Computed values

Na2Cs2SeIBr [I4mm] / PBEsol / cell volume per atom: 44.4 Å³ per atom
SrBaO2 [P4/mmm] / r2SCAN / cell volume per atom: 19.4 Å³ per atom
Al2PSb [R3m] / HSE06 / cell volume per atom: 24.7 Å³ per atom
Ni2V3 [I4/mmm], uniaxial strain ε = -1% along [001] / vdW-DF3-opt1 / cell volume per atom: 11.7 Å³ per atom
Cu2CaSiS4 [I-42m], uniaxial strain ε = +0.8% along [100] / PBEsol / cell volume per atom: 19.1 Å³ per atom
aluminium antimonate (AlSbO4) [P21] / MACE-MPA-0 (machine-learned potential) / cell volume per atom: 19.9 Å³ per atom
MoMgSrBaO6 [F-43m], at 10 GPa / r2SCAN+SOC / cell volume per atom: 12.0 Å³ per atom
TiSeHI [Cm] / HSE06+D3 / cell volume per atom: 18.3 Å³ per atom
MoPt2 [I4/mmm] / MACE-MPA-0 (machine-learned potential) / cell volume per atom: 15.9 Å³ per atom; vs expt.: MoPt2 (Immm): volume 15.06 Å³/atom (diffraction)
B-V2O5 [C2/c] / PET-OMat-S+D3(BJ) (machine-learned potential) / cell volume per atom: 10.4 Å³ per atom; vs expt.: V2O5 (Pmmn): volume 12.80 Å³/atom (292 K, diffraction)
Ti4Sc2O11 [C2/m] / HSE06 / cell volume per atom: 11.7 Å³ per atom
ferroelectric lithium metatantalate, (10-10)-plane biaxial strain: +1.6% / r2SCAN / cell volume per atom: 10.8 Å³ per atom; vs expt.: unstrained LiTaO3 (R3c): volume 10.56 Å³/atom (diffraction)